Calculated properties

PBE run on fluorite calcium difluoride, +1% biaxial strain parallel to (001) (remark: without LO-TO splitting) finished: maximum zone-center phonon frequency (no LO-TO splitting) = 309 1/cm; vs experiment: unstrained CaF2 (fluorite, Fm-3m): highest zone-centre phonon = 323 cm⁻¹ (single crystal, 300 K, Raman spectroscopy)
WC run on Ti2TaVO8 in Pmm2 finished: magnetic moment = 0.13 μB/atom
PBEsol run on CdMgO4Zn2 in Pm finished: formation enthalpy = -1.66 eV atom⁻¹
PBE run on As3Fe2Mn3Ru in Amm2 finished: average volume per atom = 13.7 Å³/atom
MS2 run on CN3Ti4 in C2/m finished: density of states N(E) averaged over approximately E_F ± 0.2 eV = 0.365 states/eV per atom
GW (G0W0@PBE) run on MoS2Se2W in P3m1, -1.5% biaxial strain parallel to (0001) finished: calculated direct band gap = 2.132 eV; vs experiment: MoS2Se2W (alloy, P63/mmc): optical gap = 1.74 eV (nanostructure, UV-Vis absorbance)
LDA run on L12 MnPt3, P = 3 GPa finished: calculated band-gap energy = 0.00 eV
PBE+D3(BJ) run on orthorhombic tridymite (silicon dioxide) in C2221 finished: calculated direct band gap = 5.651 eV; vs experiment: SiO2 (P42/mnm): optical gap = 8.75 eV (single crystal, 290 K, optical absorption threshold)